Calculated properties

[HSE06-D3//r2SCAN+rVV10] HfCp(NMe2)3 adsorbed on fluorinated monoclinic HfO2(001), with 7.6 bridging F per nm², molecularly adsorbed at 0.95 per nm² (remark: not checked against measurements; one of several forms of this termination; the surface is metastable, as it has a lower form): binding energy to the surface (negative if bound) = -2.36 eV
[ωB97M-V/SMD//B3LYP-D4] aqueous cleavage of the In-N bond of In(OH)2(H2O)-NHIn(OH)2(H2O) (a cluster model of InN) by H2O2 (keeping its O-O bond), 3 extra explicit H2O, [etchant] = 1 M, incoming ligand coordinates to the metal first (remark: this method missed its lab check; the change with temperature is unreliable; the metal has fewer neighbors than in many solids, so may react far more easily than its film; the metal may hold too few waters; ωB97M-V's barriers on metals are below measured ones; forms with a further bridge, which can be much lower, were left out): overall free-energy barrier ΔG‡ (80 °C, largest climb from the reactants or any earlier minimum) = 67.8 kJ mol⁻¹, log10 of the reaction rate per bond in 1/s from the Eyring equation at 80 °C with 1 M etchant = 2.8
[r2SCAN meta-GGA] Nb2B3 [Cmcm] (remark: not checked against measurements): electron-phonon interaction constant lambda = 0.405, transport electron-phonon coupling constant λtr along a = 0.420, λtr along the b axis = 0.410, c-axis transport electron–phonon coupling constant = 0.395, ωln (log-averaged phonon frequency) = 35.5 meV
[scalar-relativistic Hartree-Fock] an isolated pair of neutral Ne and Na atoms, lowest electronic state found, relative to the separate atoms (remark: not checked against measurements): interaction energy at a separation of 0.35 Å = 789.1 eV, interaction energy at a separation of 0.4 Å = 554.8 eV, interaction energy at a separation of 0.45 Å = 399.9 eV, interaction energy at a separation of 0.5 Å = 295.7 eV, interaction energy at a separation of 0.6 Å = 175.3 eV, interaction energy at a separation of 0.7 Å = 116.5 eV
[RPBE//rev-vdW-DF2] CH3CH2CH2CH* → CH3CH2CH2C* + H* on Mo(110) (remark: not checked against measurements): reaction energy relative to isolated adsorbed species, without coadsorbate interactions = -0.73 eV
[LAK on r2SCAN geometries] amorphous Ga-Zn oxide (Ga:Zn = 1:5), O atom (bonded to 4 Zn; 3.81 Å from the defect) at an O vacancy (charge 0; the missing O was bonded to 4 Zn; nearest metals Zn at 1.5 Å, Zn at 1.6 Å, Zn at 2.3 Å, Zn at 2.4 Å and Zn at 3.6 Å) (remark: such values missed their lab check; a learned potential made the glass): C_Q(¹⁷O) = -3.54 MHz
[r2SCAN+rVV10] 2×1 reconstruction of the clean Si(001) surface, reaction BH3(g) → BH2* + H* (dissociative adsorption) at facing atoms of two dimer rows (bare Si and bare Si), 2.36 nm² supercell (remark: not checked against measurements): E_ads before reaction (negative = bound) = -1.35 eV
[PBE0-D3(BJ) on r2SCAN+rVV10 geometries] glassy Al2O3, reaction Al-O + H2O → Al-OH + H-O of one molecule with one Al-O bond, for one 1.72 Å Al–O bond chosen for its low-energy transition state, attacked Al coordinated by 4 O, leaving O by 3 Al, Al–O–Al angles 127° and 148° to that bond (remark: a learned potential made the glass; the attacked bond doesn't fully break): theoretical Eg (supercell, Γ, product state) = 6.43 eV
[RPBE//r2SCAN+rVV10] rearranged NH2/NH-terminated amorphous Si3N4 after replacement of 3.4 NH2/nm² with F, reaction NH2(surface) + 1/2 F2(g) → F(surface) + 1/2 N2(g) + H2(g), 1.16 nm² supercell (remark: not checked against measurements; its edge-sharing tetrahedra may be unusually reactive; one patch of a glass that a learned potential made): cumulative average reaction energy up to this coverage, starting from zero = -2.86 eV
[r2SCAN+rVV10//rev-vdW-DF2] reaction Rh(C2H4)2Cp(g) + 2 AlH(CH3)2(g) → RhAl(s) + AlCp(g) + 1/3 CH2CHCCH(g) + 2 C2H4(g) + H2(g) + 8/3 CH4(g) (remark: this method missed its lab check, putting depositions too far uphill): reaction energy from total electronic energies = -2.22 eV, Gibbs free energy change at 200 °C for gaseous reactants and products each at 1 bar = -4.37 eV, Gibbs free energy change at 300 °C for gaseous reactants and products each at 1 bar = -4.80 eV, Gibbs free energy change at 400 °C for gaseous reactants and products each at 1 bar = -5.21 eV
[r2SCAN meta-GGA] LiPt [P-6m2, No. 187]: lattice parameter a = 2.739 Å, unit-cell edge length c = 4.186 Å [experiment: a = 2.728, c = 4.226 Å (diffraction)]
[r2SCAN meta-GGA] NbN (niobium nitride) [P-6m2, No. 187], Al at the Nb position, element-rich limits at μi = μi(pure element) or where a vacancy formation energy reaches zero, other compounds neglected (remark: not checked against measurements): heat of solution of bulk aluminum at the Nb-rich limit = 2.76 eV, heat of solution of bulk aluminum at the N-rich limit = 0.10 eV